| compound | space group | system | theory | remark | result | measured |
|---|---|---|---|---|---|---|
| orthorhombic intermetallic Ba2CaAu | Pmmn | - | DFT-r2SCAN | doubtful | cell length a 4.255 Å | - |
| rhombohedral CdTl4P4Se | R3m | uniaxial strain ε = +3.6% along [1-100] | DFT-r2SCAN | - | cell length a 4.385 Å; lattice parameter c 52.33 Å; density 6.639 g/cm3; average nearest-neighbor distance 2.612 Å; smallest first-neighbour distance of cadmium 2.534 Å; longest Cd bond length in the first coordination shell 2.703 Å | - |
| tetragonal intermetallic CrPd9Au2 | P4/mmm | - | DFT-r2SCAN | - | cell length a 3.934 Å; lattice parameter c 11.87 Å; density 12.68 g/cm3; average nearest-neighbor distance 2.755 Å | - |
| monoclinic La2Sc4As2S | Cm | - | DFT-r2SCAN | - | cell length a 12.43 Å; b-axis lattice constant 3.869 Å; lattice parameter c 9.069 Å; density 4.875 g/cm3; average nearest-neighbor distance 2.722 Å; cell angle beta (conventional cell) 92.68 ° | - |
| α-tungsten monocarbide | - | uniaxial strain ε = -2.4% along [1-100] | DFT-r2SCAN | - | cell length a 2.866 Å; lattice parameter c 2.844 Å; density 15.83 g/cm3; average nearest-neighbor distance 2.179 Å; smallest first-neighbour distance of tungsten 2.179 Å; longest W bond length in the first coordination shell 2.198 Å | unstrained WC (α, hexagonal, P-6m2): a = 2.906, c = 2.839 Å, density 15.7 g/cm³ (293 K) |
| tetragonal silicon(IV) sulfide | I-42d | under 6 GPa | DFT-HSE06 | - | cell length a 5.097 Å; lattice parameter c 8.865 Å; density 2.660 g/cm3; average nearest-neighbor distance 2.111 Å; smallest first-neighbour distance of sulfur 2.111 Å; longest S bond length in the first coordination shell 2.111 Å | SiS2 (I-42d) at ambient pressure: a = 5.42, c = 8.718 Å (X-ray diffraction); SiS2 (Ibam) at ambient pressure: density 2020 kg/m³ (298 K) |
| Zr8Cu2AsP | P4/m | at 20 GPa | DFT-r2SCAN | - | cell length a 6.258 Å; lattice parameter c 10.37 Å; density 7.874 g/cm3; average nearest-neighbor distance 2.648 Å; smallest first-neighbour distance of zirconium 2.663 Å; longest Zr bond length in the first coordination shell 3.385 Å | - |
| CdS | R3m | - | DFT-r2SCAN | - | cell length a 4.166 Å; lattice parameter c 50.83 Å; density 4.710 g/cm3; average nearest-neighbor distance 2.547 Å | CdS (wurtzite, zincblende): density 4.82 g/cm³ (300 K) |
| ikunolite (Bi4S3) | - | - | r²SCAN+rVV10 | - | cell length a 4.164 Å; lattice parameter c 39.93 Å; density 7.742 g/cm3; average nearest-neighbor distance 2.866 Å | a = 4.15, c = 39.19 Å (ikunolite, natural mineral, about 8% of S replaced by Se), density 7.97 g/cm³ (ikunolite, natural mineral, about 8% of S replaced by Se, X-ray cell) |
| rhombohedral hafnium tantalum niobium carbide HfTa2NbC3 | R3m | - | DFT-r2SCAN | - | cell length a 3.156 Å; lattice parameter c 31.07 Å; density 12.44 g/cm3; average nearest-neighbor distance 2.216 Å | - |
| orthorhombic intermetallic ZrCuAl | Imma | - | DFT-r2SCAN | - | cell length a 5.160 Å; b-axis lattice constant 5.245 Å; lattice parameter c 7.202 Å; density 6.193 g/cm3; average nearest-neighbor distance 2.713 Å | - |
| tetragonal FeGe2 (iron digermanide) | P4/mmm | magnetic moments reversed on every other (001) plane | DFT-PBEsol | - | cell length a 2.815 Å; lattice parameter c 5.350 Å; density 7.879 g/cm3; average nearest-neighbor distance 2.457 Å | FeGe2 (tetragonal, I4/mcm): density 7.7 g/cm³ |